Computed values

We ran SevenNet-l3i5 (machine-learned potential) on NaAlSi [P4/nmm] and found that its elastic constant C44 is 12.93 GPa, its Poisson's ratio (Hill average) is 0.305, its longitudinal speed of sound in a polycrystal is 4.993 km/s, its transverse speed of sound in a polycrystal is 2.645 km/s and its elastic Debye temperature is 319.9 K. As measured, it has a Debye temperature of 385 K (tetragonal anti-PbFCl type, calorimetric, low-temperature heat capacity).
We ran MACE-MPA-0 (machine-learned potential) on CoPtCu6 [P-6m2] ((0001) in-plane biaxial strain of -0.75%) and found that its energy relative to the unstrained cell is 1.316 meV/atom and its mean in-plane stress, positive in tension is -2.303 GPa.
When Si3Ge [P-4m2] is calculated with HSE03, the calculated band gap is 0.82 eV.
We ran PBEsol on LiGaVS4 [Imma] ((100) in-plane biaxial strain of +3%) and found that its magnetic moment is 0.14 μB per atom.
When D03 Fe3Si is calculated with PBEsol, the volume is 10.7 Å³ per atom. Experimentally, it has a volume of 11.24 Å³/atom (diffraction).
When MgHg5S3Se3 [Pm] is calculated with PBEsol, the formation energy is -0.36 eV per atom.
When Sc2AlP3 [P-6m2] (at 10 GPa) is calculated with PBEsol, the density of states within about 0.2 eV of the Fermi level is 0.197 states/eV per atom.
We ran PBE on YScAlN3 [C2/m] and found that its electron effective mass is 0.30 electron masses.
We ran PBE on half-Heusler IrMnSb [F-43m] ((111) in-plane biaxial strain of +0.75%) and found that its volume is 19.6 Å³ per atom.
When Pb2BiTaO6 [R-3] is calculated with MACE-MPA-0 (machine-learned potential) (remark: without LO-TO splitting), the highest zone-center phonon is 695 cm⁻¹.
We ran WC on rock-salt InN [Fm-3m] (+2.25% shear strain between [110] and [001]) (remark: doubtful: it includes the strain energy of another functional's geometry) and found that its energy relative to the unstrained cell is 2.428 meV/atom.
We ran WC on AgAlO2 [Pna2_1] ((010) in-plane biaxial strain of +2.4%) and found that its energy relative to the unstrained cell is 5.707 meV/atom and its mean in-plane stress, positive in tension is 3.036 GPa.
When MgMn7O12 [R-3] is calculated with r2SCAN, the magnetic moment is 1.35 μB per atom.
We ran PBEsol on WS2 [P6_3/mmc] ((0001) in-plane biaxial strain of +3%) and found that its calculated smallest direct gap is 1.452 eV. In experiments on WS2 (P63/mmc), the smallest direct gap is 1.97 eV (roughly, as the A exciton's energy, at an unstated temperature, by spectroscopic ellipsometry, on exfoliated multilayer flakes).
When CaGa4O7 [C2/c] (uniaxially strained by -2% along [001]) is calculated with PBE, the energy relative to the unstrained cell is 2.615 meV/atom and the uniaxial stress, positive in tension is -2.776 GPa.
We ran PBE+U on Ba2VOsO6 [P-3m1] and found that its calculated gap between filled and empty bands at the mesh's k-points, which can be wider than the band gap (0 if under 0.1 eV) is 0.00 eV.
We ran RPBE on Li2TaNbO6 [P4/m] and found that its calculated band gap is 2.10 eV.
When Bi6Se2Te7 [C2/m] is calculated with r²SCAN+D3(BJ), the mean distance from the Bi site to its 6 nearest neighbours is 3.123 Å.
When GaN [P6_3/mmc] is calculated with HSE06@PBE, the calculated band gap is 2.20 eV. As measured, GaN (wurtzite, P63mc) has a band gap of 3.44 eV (300 K).
When CuAu-ordered Ga2PAs is calculated with PBE, the electron effective mass is 0.05 electron masses.
We ran AM05 on MAX-phase Nb2GaC (remark: doubtful: it includes the strain energy of another functional's geometry) and found that its formation energy is -0.63 eV per atom.
We ran revTPSS on HfZrO4 [P-4m2] and found that its calculated smallest direct gap is 4.436 eV.
We ran PBEsol on K2TeO3 [P-3] ((0001) in-plane biaxial strain of -4.5%, no out-of-plane cell relaxation) and found that its lowest optical phonon at the zone centre (negative if imaginary) is 78.51 cm⁻¹, its mean electronic relative permittivity is 3.088, its long-wavelength refractive index (mean over directions) is 1.757 and its birefringence (extraordinary less ordinary index) is -0.067.
When Zn5Se2Te3 [Cm] is calculated with PBEsol, the hole mass (harmonic mean over directions) is 0.194 m_e.